First-principles data

- CuAuWTe4 (P-42c): r²SCAN volume 30.4 Å³ per atom
- SrAgInP2 (P3m1): r²SCAN volume 23.8 Å³ per atom
- trinickel tellurate (Ia-3): r²SCAN volume 10.7 Å³ per atom [experimental value: Ni3TeO6 (R3): volume 10.37 Å³/atom (292 K, diffraction)]
- LiCd3 (Pm-3m): LDA volume 18.3 Å³ per atom
- ScRh2Ga9 (I4/m): r²SCAN volume 17.3 Å³ per atom
- ordered In0.5Al0.5Sb (R3m): r²SCAN+rVV10 volume 31.8 Å³ per atom
- Ge2Si3As (R-3m): r²SCAN+D4 volume 21.9 Å³ per atom
- ordered Sn0.5Ge0.5Te (R3m): r²SCAN volume 33.0 Å³ per atom
- LaRh3B (Pm-3m): LDA volume 14.7 Å³ per atom [experimental value: volume 15.27 Å³/atom (diffraction)]
- TiFeCo2 (Fm-3m): r²SCAN volume 12.3 Å³ per atom
- PdGeO4 (P2/m): r²SCAN volume 10.0 Å³ per atom
- NaInSnP2 (R3m): r²SCAN+rVV10 volume 25.0 Å³ per atom
- LiHgAsS4 (I-4): r²SCAN+rVV10 volume 23.9 Å³ per atom
- Sn4Sb (R-3m): r²SCAN volume 28.9 Å³ per atom
- NbVTe2Cl6O2F8 (Cm): r²SCAN+rVV10 volume 18.2 Å³ per atom
- Ge2Po3 (R-3m): r²SCAN volume 29.9 Å³ per atom
- Ca2MgAl3Si3P (Pm): r²SCAN volume 21.3 Å³ per atom
- NaGaSb4 (C2): r²SCAN+rVV10 volume 30.0 Å³ per atom
- CuMgO2 (Cmme): r²SCAN+U volume 9.4 Å³ per atom
- ZnBe7O8 (P3m1): r²SCAN volume 7.4 Å³ per atom
- Nb4WBe2Si (I4/mcm): r²SCAN volume 14.7 Å³ per atom
- BeSiS3 (C222_1): rev-vdW-DF2 volume 17.9 Å³ per atom
- sodium niobium oxide (P-31c): r²SCANh volume 13.0 Å³ per atom [experimental value: NaNbO3 (Pbcm): volume 11.88 Å³/atom (diffraction)]
- Al4As2S3 (Cc): r²SCAN+rVV10 volume 22.4 Å³ per atom
- Mg2FeIrO6 (R3): r²SCAN volume 10.2 Å³ per atom
- SrWSiN4 (Pca2_1): r²SCAN volume 16.1 Å³ per atom
- CuBe4 (I4/m): r²SCAN volume 8.6 Å³ per atom
- Ta3Al2 (Cmmm): r²SCAN volume 16.9 Å³ per atom
- LiAl2AsS2 (I-4m2): r²SCAN volume 20.7 Å³ per atom
- Zr4O5N2 (Aea2): r²SCAN volume 12.1 Å³ per atom
- Y4BS3 (Pm-3m): r²SCAN volume 20.6 Å³ per atom
- AlSn2Ge2 (I-4): r²SCAN+rVV10 volume 27.7 Å³ per atom